DFT results

Formula, Symmetry, System, Theory, Remark, Result, expt.
Ni1 Y2 Zn1, Fm-3m, -, SevenNet-l3i5 (machine-learned potential), -, bulk modulus K 64 GPa, -
magnesium monoxide (MgO), -, "gallium at the magnesium position, 3.7% Ga", r²SCAN, -, theoretical max. energy gap near EF 4.059 eV; theoretical energy gap between occupied and unoccupied states 0.187 eV, undoped MgO (Fm-3m): band gap 7.8 eV
B1 N1 Ti2, Cmcm, "(001) surface, 4.5 Å film", PBEsol, -, surface energy per unit area 3.2 J/m^2, -
Al5 La1 Rh1, P4/mmm, "gallium at the aluminum position (3-fold site), 1 in 20", PET-MAD-S 1.6 (machine-learned potential), -, substitutional energy 0.0 eV, -
Cs2 Ir1 O6 Pd1, P-3m1, "neutral hydrogen interstitial defect, 30-atom cell", vdW-DF-C09, not the ground state, theoretical max. energy gap near EF 0.286 eV; theoretical energy gap between occupied and unoccupied states 0.047 eV, -
In2 Mg1 Sr3, P4/mmm, -, PBEsol, -, E_form -0.3 eV per atom, -
Y5Bi4Te, I4/m, "neutral Bi vacancy, 30-atom cell", HSE06, -, density of states within about 0.4 eV of the Fermi energy 0.297 states/eV per atom, -
akimotoite (magnesium metasilicate), -, "yttrium at the magnesium position, 1 in 8", r²SCAN, "doubtful: the run may have ended in a false, metastable or unconverged electronic or spin state", net magnetic moment of the simulation cell (spin only) 0.926 μ_B; maximum spin magnetic moment on a single atom 0.328 μ_B, -